Simulation summary

When Ca3WO6 (P21/c) is measured, the volume is 12.91 Å³/atom (diffraction) and the formation enthalpy is -3.0372 eV/atom (298 K). At the RPBE level, Ca3WO6 (P21/c) (compare: structure) shows a volume in RPBE of 13.60 Å³ per atom and a formation energy in RPBE of -2.638 eV per atom. According to RPBE, Cr5As3 (Pnma) (compare: mixture) has a volume in RPBE of 14.67 Å³ per atom, a formation energy in RPBE of -0.007 eV per atom and a largest moment on an atom in RPBE of 2.86 μB.